Computed values

Formula; Symmetry; Case; Functional; Remark; Result; lab value
rhombohedral TiTaCN; No. 160; (11-20)-oriented surface, 6.1 Å thin film; BLYP; -; mean density of states in a window of roughly ±0.2 eV centred on EF 0.445 states/eV per atom; -
CaMg2CdN2I2; Cmm2; -; PBEsol; -; average volume per atom 24 Å3/atom; -
trigonal MgZn2S2Se; No. 156; (11-20)-oriented surface, 5.9 Å thin film; PBE0@PBE; -; calculated minimum vertical band gap 4.321 eV; -
Ni3Al4; C2/m; (001) surface, 9.1 Å film; PBE; -; work function φ 4.4 eV; -
beta-Si3N4; -; (0001)-oriented surface, 7.3 Å thin film; PBEsol; -; surface formation energy 2.9 J/m²; Si3N4 (phase not stated): mean surface energy 1.8 J/m² (powder, clean, not oxidised)
rhombohedral Sn3SiGeC3; No. 160; -; PBE; -; heat of formation 0.7 eV/atom; -
hexagonal LaRu3B2; No. 191; -; r2SCAN+SOC; -; average volume per atom 14 Å3/atom; volume 13.63 Å³/atom (diffraction)
monoclinic Ta3Nb3S4O4; No. 6; -; rSCAN; doubtful: it includes the strain energy of another functional's geometry; heat of formation -1.6 eV/atom; -